{"formula": "KNaMg2As2", "sg": "No. 99", "xc": "MACE-MPA-0 (machine-learned potential)", "volume [Å³ per atom]": 25.5}
{"formula": "Sb2Te3", "sg": "No. 164", "xc": "rev-vdW-DF2", "volume [Å³ per atom]": 33.7, "expt.": "Sb2Te3 (R-3m): volume = 31.24 Å³/atom (diffraction)"}